| Compound | Space group | Case | measured | Method | Remark | Theoretical band gap [eV] |
|---|---|---|---|---|---|---|
| rhombohedral InO3Sc | R3c, no. 161 | at the lattice parameters of GaScO3 | - | DFT-LDA | - | 3.6 |
| trigonal Ge3Si | P3m1, no. 156 | - | - | DFT-LDA | - | 0.2 |
| Mg2CdSnO4 | P4mm | - | - | GGA-PBE | doubtful: the gap is so narrow that the bands may be crossed or inverted | 0.1 |
| trigonal AlGaN2 | P3m1, no. 156 | - | - | HSE06@PBE | - | 4.1 |
| h-BN | P63/mmc, no. 194 | - | band gap 6.08 eV (hexagonal layered, two-photon excitation spectroscopy) | GW (G0W0 from PBE) | - | 5.1 |
| Co | Fm-3m | -1.5% uniaxial strain along [110] | unstrained Co (A1, Fm-3m): band gap 0 eV (metallic, no gap) | DFT-LDA | - | 0.0 |
| cubic CdGaLiPt | F-43m, no. 216 | - | - | GGA-PBEsol | - | 0.0 |
| rhombohedral CLiNO | R3m, no. 160 | - | - | HSE06@PBE | - | 6.2 |
| orthorhombic HfO6Pb2Ti | Pmm2, no. 25 | - | - | HSE | - | 3.5 |
| trigonal Ge2S5Sc2 | P-3m1, no. 164 | - | - | HSE | - | 1.4 |
| monoclinic Al3InN4 | Cm, no. 8 | +1% axial strain along [001] at fixed cross-section | - | PBE+D3(BJ) | - | 2.2 |
| orthorhombic ClF2NTi2 | Pmmm, no. 47 | [010] axis strained uniaxially by -3% | - | GGA-PBE | - | 0.0 |
| monoclinic O2Si | Cc, no. 9 | - | O2Si (amorphous): band gap 8.9 eV (approximate) | mBJ | - | 8.8 |
| orthorhombic Mg2Na4S3Se | Fmm2, no. 42 | - | - | r²SCAN | - | 3.2 |
| tetragonal K3O8Ta | I-42m, no. 121 | under biaxial strain of -0.8% in the (001) plane | - | PBE0@PBE | - | 6.3 |
| orthorhombic Al3N2W | Imm2, no. 44 | - | - | r²SCAN | - | 0.0 |
| monoclinic Mo3Se3Te5W | Pm, no. 6 | under biaxial strain of -1.5% in the (001) plane | - | GGA-PBE | - | 0.0 |
| CaVAsO6 | Cm | - | - | r²SCAN | - | 2.6 |
| Se2Ti | - | nanosheet, at the lattice parameters of SnSe2 | - | HSE | - | 1.1 |
| trigonal Cd5HgSe5Te | P3m1, no. 156 | - | - | GGA-PBEsol | - | 0.0 |
| trigonal GeSi5 | P3m1, no. 156 | under biaxial strain of +1% in the (0001) plane | - | HSE06@PBE | - | 0.9 |
| cubic F6K2MgSn | Fm-3m, no. 225 | at 5 GPa | - | B3LYP | - | 5.6 |
| GaN | - | [0001] axis strained uniaxially by -1% | unstrained GaN (hexagonal, P63mc): band gap 3.4 eV | HSE06@PBE | - | 3.2 |
| orthorhombic CdS4Zn3 | Amm2, no. 38 | - | Cd0.25Zn0.75S (alloy, P63mc): band gap 3.2 eV (film, optical absorption) | HSE06@PBE | - | 2.6 |
| trigonal MgSe6Sn2Zn3 | P31m, no. 157 | - | - | HSE | - | 0.8 |
| rhombohedral S3SiZn | R3c, no. 161 | [0001] axis strained uniaxially by -1% | - | HSE06@PBE | - | 1.2 |
| cubic O2Ti | Fm-3m, no. 225 | at the lattice parameters of HfO2 | unstrained O2Ti (phase not stated): band gap 3.2 eV | HSE | - | 2.3 |
| rhombohedral Ni2PtRu2Si10 | R3m, no. 160 | - | - | r²SCAN | - | 0.0 |
| rhombohedral GaInO3 | R3c, no. 161 | at the lattice parameters of ScGaO3 | unstrained GaInO3 (β-Ga2O3 type, C2/m): band gap 3.3 eV (approximate) | GGA-PBEsol | - | 2.0 |
| tetragonal BiFS2Sr | P4/nmm, no. 129 | - | band gap 1.07 eV (tetragonal layered, powder, optical absorption) | PBE+D3(BJ) | doubtful: the k-points may have missed a band edge, or a crossing of bands | 0.9 |
| SbSBr | Pnma | - | band gap 2.2 eV | HSE06@PBE | - | 2.3 |
| orthorhombic AlO2Rb | Pna21, no. 33 | under biaxial strain of -3% in the (001) plane | - | HSE06@PBE | - | 5.6 |